DFT results

crystal; symmetry; system; method; remark; result; measured
As2O5; C2/c; -; a fit to the RPA's screening (on r2SCAN's bands); -; inverse screening radius 1.40 Å⁻¹; -
Al4SiC4; Pmmn; -; DD-r2SCANH; -; calculated bandgap energy 2.21 eV; Al4SiC4 (hexagonal wurtzite-type Al4SiC4, P63mc): band gap = 2.5 eV (phase modulated spectroscopic ellipsometry)
MgPTe3; R-3; -; r2SCAN+rVV10; -; "ρ_calc 4.86 g/cc; formation energy ΔEcp relative to the most competing phases 47 meV/atom; cohesive energy 2.96 eV/atom"; -
Ge2TaNb3Te8; P1; -; r2SCAN+rVV10; -; formation energy per atom -0.52 eV/atom; -
CsPa2P3; P-3m1; -; DFT-r2SCAN; -; net magnetic moment μ 0.00 μ_B/atom; -
NaLiPt4Al8; P-3m1; -; DFT-r2SCAN; -; net magnetic moment μ 0.00 μ_B/atom; -
Cu2Ti3O7; P21/c; -; DFT-HSE06; -; calculated minimum direct band gap 2.65 eV; -
LuP2O2N3; P21/c; ion: Cu, by: interstitial, directions: 1; a search for hops corrected in HSE06 (with a learned potential, which alone relaxed some or all structures); -; HSE06 migration barrier of interstitial Cu along the lowest-energy path 3.60 eV; -
Na2Lu4Si8PN17; P1; -; DFT-r2SCAN; -; volume 11.8 Å³/atom; -
NaLiHfGeO5; P21; -; r2SCAN+rVV10; -; volume 12.4 Å³/atom; -
Ba2CaB2N4; R-3m; (10-14) slab; DFT-r2SCAN; may be polar; γ_surf 0.95 J/m^2; -
RbLi2Sc3O6; R3m; -; r2SCAN+rVV10; -; formation energy per atom -3.15 eV/atom; -